{"formula": "SbGaSe2Te", "sg": "R3m", "case": "at 4 GPa", "xc": "r2SCAN+D3(BJ)", "remark": "doubtful: the average over energy may be far from the value at the Fermi level itself, and can even change the other way", "density of states within about 0.2 eV of the Fermi level [states/eV per atom]": 0.240}
{"formula": "ZnRuBa2O6", "sg": "Fm-3m", "xc": "PBEsol+SOC", "remark": "not the ground state", "density of states within about 0.2 eV of the Fermi level [states/eV per atom]": 0.524, "largest spin moment on one atom [μB]": 1.180, "largest orbital moment on one atom, in size [μB]": 0.058}
{"formula": "LuN2", "sg": "Fm-3m", "xc": "DFT-LDA", "density of states within about 0.2 eV of the Fermi level [states/eV per atom]": 1.253, "mean Fermi velocity [10⁵ m/s]": 3.537}
{"formula": "PtRhScLi", "sg": "F-43m", "xc": "DFT (PBEsol)", "density of states within about 0.2 eV of the Fermi level [states/eV per atom]": 0.325, "mean Fermi velocity [10⁵ m/s]": 7.746, "shear modulus (Hill average) [GPa]": 45.35, "Young's modulus (Hill average) [GPa]": 122.3, "elastic constant C11 [GPa]": 174.3, "elastic constant C12 [GPa]": 115.5}
{"formula": "EuGe2-type BaSi2", "case": "uniaxial strain ε = -1.6% along [11-20]", "xc": "DFT (PBEsol)", "density of states within about 0.2 eV of the Fermi level [states/eV per atom]": 0.355, "mean Fermi velocity [10⁵ m/s]": 6.015, "energy relative to the unstrained cell [meV/atom]": 1.911, "uniaxial stress, positive in tension [GPa]": -1.520}
{"formula": "Zn3Au5", "sg": "P4/mmm", "case": "(001) plane strained biaxially by +1.5%", "xc": "MS-PBEl", "density of states within about 0.2 eV of the Fermi level [states/eV per atom]": 0.235}
{"formula": "Pd6MnAl", "sg": "P4/mmm", "xc": "DFT (PBEsol)", "density of states within about 0.2 eV of the Fermi level [states/eV per atom]": 0.850, "spin polarisation near the Fermi level [%]": 2.28, "shear modulus (Hill average) [GPa]": 62.23, "Young's modulus (Hill average) [GPa]": 168.1, "elastic constant C11 [GPa]": 299.9, "elastic constant C12 [GPa]": 101.8}
{"formula": "Ru3Cr", "sg": "Pm-3m", "xc": "DFT-LDA", "density of states within about 0.2 eV of the Fermi level [states/eV per atom]": 1.090, "mean Fermi velocity [10⁵ m/s]": 4.372}
{"formula": "Ti2Ru2Co2ZnAl", "sg": "P-4m2", "xc": "r2SCAN+rVV10", "density of states within about 0.2 eV of the Fermi level [states/eV per atom]": 0.658}
{"formula": "Zr4O2SbS", "sg": "P-6m2", "xc": "DFT (PBEsol)", "density of states within about 0.2 eV of the Fermi level [states/eV per atom]": 0.488}
{"formula": "Hf4MoWPb2", "sg": "P4/mmm", "xc": "WC", "density of states within about 0.2 eV of the Fermi level [states/eV per atom]": 0.512}
{"formula": "Sc4La2As2S", "sg": "Cm", "case": "(001) plane strained biaxially by -1.6%", "xc": "DFT (r2SCAN)", "remark": "doubtful: the average over energy may be far from the value at the Fermi level itself, and can even change the other way", "density of states within about 0.2 eV of the Fermi level [states/eV per atom]": 0.846}
{"formula": "AlAsS2", "sg": "P2/c", "case": "at 1.5 GPa", "xc": "hybrid DFT (HSE06)", "density of states within about 0.2 eV of the Fermi level [states/eV per atom]": 0.115}
{"formula": "Bi5As4Te", "sg": "Immm", "xc": "mBEEF", "density of states within about 0.2 eV of the Fermi level [states/eV per atom]": 0.363}
{"formula": "Ru2La3Ge3", "sg": "C2/m", "case": "(010) plane strained biaxially by -1%", "xc": "DFT (r2SCAN)", "density of states within about 0.2 eV of the Fermi level [states/eV per atom]": 0.484, "energy relative to the unstrained cell [meV/atom]": 2.013, "mean in-plane stress, positive in tension [GPa]": -1.397}
{"formula": "PuNi3", "sg": "Pm-3m", "xc": "LDA (VWN)", "remark": "doubtful", "density of states within about 0.2 eV of the Fermi level [states/eV per atom]": 2.981, "spin polarisation near the Fermi level [%]": 96.75, "largest spin moment on one atom [μB]": 4.173}
{"formula": "Ni2Co5Mn3", "sg": "P3m1", "xc": "DFT (r2SCAN)", "remark": "doubtful", "density of states within about 0.2 eV of the Fermi level [states/eV per atom]": 0.848, "largest spin moment on one atom [μB]": 3.297}
{"formula": "PbAg8", "sg": "I4/mmm", "xc": "r2SCAN+SOC", "remark": "doubtful", "density of states within about 0.2 eV of the Fermi level [states/eV per atom]": 0.229}
{"formula": "MgZnSiAl2", "sg": "I4mm", "case": "uniaxial [110] strain of +3%, laterally clamped", "xc": "DFT (r2SCAN)", "density of states within about 0.2 eV of the Fermi level [states/eV per atom]": 0.304, "energy relative to the unstrained cell [meV/atom]": 4.996, "uniaxial stress, positive in tension [GPa]": 3.059}
{"formula": "TcCuF6", "sg": "R-3", "case": "-1.5% biaxial strain in the (0001) plane", "xc": "DFT (r2SCAN)", "remark": "doubtful: the average over energy may be far from the value at the Fermi level itself, and can even change the other way", "density of states within about 0.2 eV of the Fermi level [states/eV per atom]": 1.466}
{"formula": "SnIn2C", "sg": "P63/mmc", "xc": "HISS", "density of states within about 0.2 eV of the Fermi level [states/eV per atom]": 0.191}
{"formula": "layered perovskite Sr2MoO4", "sg": "I4/mmm", "case": "+2% uniaxial strain along [001]", "xc": "SCAN", "density of states within about 0.2 eV of the Fermi level [states/eV per atom]": 0.300}
{"formula": "NiPdPt2Si4", "sg": "Pm", "xc": "LAK", "density of states within about 0.2 eV of the Fermi level [states/eV per atom]": 0.254}
{"formula": "Fe3Ge", "sg": "Pm-3m", "case": "uud state", "xc": "SCAN+rVV10", "density of states within about 0.2 eV of the Fermi level [states/eV per atom]": 0.642, "mean Fermi velocity [10⁵ m/s]": 3.040, "spin polarisation near the Fermi level [%]": -11.37, "largest spin moment on one atom [μB]": 2.729, "measured": "Fe3Ge (Pm-3m): ordered moment 2.2 μB (for Fe, magnetization and Mossbauer spectroscopy)"}
{"formula": "In2AgAu2Pt", "sg": "R3m", "case": "under 6 GPa", "xc": "DFT (r2SCAN)", "density of states within about 0.2 eV of the Fermi level [states/eV per atom]": 0.349}
{"formula": "Ni3Pt3Co", "sg": "Imm2", "xc": "hybrid DFT (HSE06)", "density of states within about 0.2 eV of the Fermi level [states/eV per atom]": 0.369, "spin polarisation near the Fermi level [%]": -40.40, "largest spin moment on one atom [μB]": 2.286}
{"formula": "Co2IrW2Si4", "sg": "P3m1", "xc": "DFT (PBEsol)", "density of states within about 0.2 eV of the Fermi level [states/eV per atom]": 0.586, "shear modulus (Hill average) [GPa]": 81.24, "Young's modulus (Hill average) [GPa]": 216.6, "elastic constant C11 [GPa]": 331.1, "elastic constant C12 [GPa]": 168.7, "elastic constant C13 [GPa]": 151.7}
{"formula": "Sn2Ir2Mg", "sg": "P4/nmm", "xc": "HSE12s", "remark": "doubtful", "density of states within about 0.2 eV of the Fermi level [states/eV per atom]": 0.270}
{"formula": "Hf4MgN5", "sg": "Immm", "case": "same cell size and shape as MgTi4N5", "xc": "DFT (r2SCAN)", "density of states within about 0.2 eV of the Fermi level [states/eV per atom]": 0.176, "shear modulus (Hill average) [GPa]": 275.0, "Young's modulus (Hill average) [GPa]": 697.9, "Poisson's ratio (Hill average)": 0.269, "longitudinal speed of sound in a polycrystal [km/s]": 7.854, "transverse speed of sound in a polycrystal [km/s]": 4.416}
{"formula": "CuLaO3", "sg": "R-3c", "xc": "PBEsol+D3(BJ)", "density of states within about 0.2 eV of the Fermi level [states/eV per atom]": 0.265}
{"formula": "PtNiMo2", "sg": "Pmm2", "xc": "DFT (r2SCAN)", "density of states within about 0.2 eV of the Fermi level [states/eV per atom]": 0.767, "mean Fermi velocity [10⁵ m/s]": 3.463}
{"formula": "Hf3RuRh2", "sg": "P4/mmm", "xc": "HSEsol", "density of states within about 0.2 eV of the Fermi level [states/eV per atom]": 0.457}